Calculations on Nb2Se3 (space group P2_1/m, monoclinic) (-1.5% biaxial strain parallel to (001)) with GFN1-xTB (tight binding) yield a V/N of 17.9 Å3/atom. In experiments on unstrained Nb2Se3 (P21/m), the volume is 20.02 Å³/atom (diffraction).

With LDA, we obtain for HfTa5N6 (space group P-31m, trigonal) (remark: doubtful: it includes the strain energy of another functional's geometry) a formation energy from the elements of -1.67 eV/atom.

With PBEsol, we obtain for Cd4SSe2Te (space group Pmm2, orthorhombic) (uniaxial strain ∥ [010]: -1%) a first-shell Se bond distance (max.) of 2.644 Å and an average lateral strain of 0.360 %.

Calculations on Ca2SnGeF8 (space group P4mm, tetragonal) (pressure: 4 GPa) with HSE06 yield a calculated min. direct gap of 4.576 eV.

Calculations on HgF2 (space group Fm-3m, cubic) (pressure: 2.5 GPa) with GW (G0W0@PBE) yield a calculated E_gap of 2.58 eV.

Calculations on Ag6AlSb (space group Pmm2, orthorhombic) with PBEsol yield a N(E) within ~0.2 eV of E_F of 0.251 states/eV per atom.

With PBEsol+SOC, we obtain for ε-Ag3Sn (space group Pmmn) (remark: doubtful: the k-mesh, or the interpolation on it, may be too coarse) a N(E) within ~0.2 eV of E_F of 0.263 states/eV per atom.

With PBE, we obtain for HfNbTi2O8 (space group Pmmm, orthorhombic) (+2% biaxial strain parallel to (100)) a V/N of 11.9 Å3/atom.

Calculations on Na4SrSe2I2 (space group P4/mmm, tetragonal) with PBEsol yield a density ρ of 3.130 g cm⁻³, an average distance from each atom to its closest neighbor of 2.919 Å, a lattice parameter along the a axis of 5.170 Å, a c-axis length of 11.74 Å and a ⟨d⟩ from the Na site to its 2 NNs of 2.731 Å.

With rev-vdW-DF2, we obtain for MoVSe4 (space group P-6m2, hexagonal) (-1.5% biaxial strain parallel to (0001)) a relative change in the (0001) interplanar spacing of 0.627 %.

Calculations on matlockite (PbFCl) (space group P4/nmm) (at 2 GPa) with PBE yield an electron effective mass m* of 0.42 mₑ.

With vdW-DF-C09, we obtain for BaSrZrTiO6 (space group Pmm2, orthorhombic) (uniaxial strain ∥ [001]: +0.75%) (remark: doubtful) a directionally averaged hole effective mass (harmonic mean) of 1.223 mₑ.

With r2SCAN, we obtain for Mg2Ni2Ta2O9 (space group P-3c1, trigonal) a magnetization M of 0.00 μ_B/atom.

Calculations on Sn3Ge3N8 (space group P-6, hexagonal) (uniaxial strain ∥ [1-100]: -1%) with PBEsol yield an E_strained − E_unstrained of 0.571 meV/atom and a tension-positive uniaxial stress of -1.158 GPa.

Calculations on MoSeTe (space group P-6m2, hexagonal) with SevenNet-l3i5 (machine-learned potential) (remark: doubtful: it includes the strain energy of another functional's geometry) yield a formation energy from the elements of -0.44 eV/atom.

Calculations on Ge13Si3 (space group Cm, monoclinic) with LAK yield a calculated E_gap of 0.81 eV.

With r2SCAN, we obtain for SrBi (space group Cmcm, orthorhombic) a N(E) within ~0.2 eV of E_F of 0.720 states/eV per atom and an average Fermi velocity of 4.310 10⁵ m/s.

Calculations on ScAlN2 (space group R-3m) with vdW-DF-cx yield a lowest q = 0 optical phonon frequency ν_opt (minus sign if imaginary) of 223.4 1/cm.

With PBEsol, we obtain for Ba2HfZrSe6 (space group P-3m1, trigonal) a V/N of 27.4 Å3/atom.

With PET-MAD-S 1.6 (machine-learned potential), we obtain for TaNbC2 (space group Fd-3m) a bulk elastic modulus of 230 GPa.

With PBE, we obtain for Sc2Nb2AuAg (space group P1, triclinic) (Cm ordering) a V/N of 19.3 Å3/atom.

Calculations on Sc4AlN5 (space group R-3m, rhombohedral) with LDA yield a formation energy from the elements of -2.22 eV/atom.

With PET-OMat-S (machine-learned potential), we obtain for HfIr2 (space group Fd-3m, cubic) a lowest q = 0 optical phonon frequency ν_opt (minus sign if imaginary) of -93.44 1/cm.

With PBEsol, we obtain for MnFe3 (space group C2/m, monoclinic) (uniaxial strain ∥ [100]: +1.5%) a N(E) within ~0.2 eV of E_F of 1.609 states/eV per atom and an average Fermi velocity of 2.933 10⁵ m/s.

With PBEsol, we obtain for VMo3P4 (space group Pmm2, orthorhombic) (uniaxial strain ∥ [001]: +1%) a N(E) within ~0.2 eV of E_F of 0.561 states/eV per atom.

Calculations on ZrHf2TiS8 (space group C222, orthorhombic) with PBEsol (remark: doubtful: the gap is so narrow that the bands may be crossed or inverted) yield a calculated E_gap of 0.10 eV.

With MACE-MPA-0 (machine-learned potential), we obtain for ReNiGe (space group F-43m, cubic) a formation energy from the elements of 0.45 eV/atom.

Calculations on InGa4AlN6 (space group P3m1) with MACE-MPA-0 (machine-learned potential) (remark: without LO-TO splitting) yield a highest optical phonon frequency at Γ of 710 1/cm.

Calculations on CsRbPb2Cl6 (space group P4/mmm, tetragonal) with PBEsol yield a lattice parameter along the a axis of 5.610 Å, a c-axis length of 11.23 Å, a density ρ of 3.973 g cm⁻³ and an average distance from each atom to its closest neighbor of 3.033 Å.

With PBE, we obtain for a free-standing 2D crystal of SnTeSe (in the WTeSe lattice) a N(E) within ~0.2 eV of E_F of 0.257 states/eV per atom.

With SevenNet-l3i5 (machine-learned potential), we obtain for Be4ReGa (space group F-43m, cubic) (uniaxial strain ∥ [111]: +2%) a V/N of 10.1 Å3/atom.

With PBE, we obtain for Ge2Si (space group P3m1, trigonal) a C33 of 155.8 GPa, a C44 of 48.05 GPa, a Hill-averaged Poisson ratio of 0.195, a Vickers hardness H_V from an empirical formula of 8.024 GPa, a speed of sound (longitudinal, polycrystalline) of 5.736 km/s and a transverse elastic wave velocity in the polycrystal of 3.532 km/s.